When Y₃ZrC₂H₄ [No. 164] is calculated with r2SCAN meta-GGA, the volume is 13 A^3/atom.
When LaP3O9 [P21/c] is calculated with r2SCAN meta-GGA, the volume is 14 A^3/atom. Measurements on LaP3O9 (C2221) find a volume of 13.90 Å³/atom (diffraction).
We ran vdW-DF3-opt2 on TiTeS [No. 164] and found that its volume is 22 A^3/atom.
We ran r2SCAN+rVV10 on K2HgSnSe4 [I-42m] and found that its volume is 28 A^3/atom. As measured, it has a volume of 28.27 Å³/atom (diffraction).
We ran r2SCAN meta-GGA on ZrY₂O₅ [No. 2] and found that its volume is 14 A^3/atom.
We ran r2SCAN meta-GGA on Pb4AsSe3 [R-3m] and found that its volume is 29 A^3/atom.
When BiAsO₃ [No. 76] is calculated with DFT (PBEsol), the volume is 14 A^3/atom.
We ran HSE06 hybrid DFT on SrMgSn2O6 [C2/m] and found that its volume is 15 A^3/atom.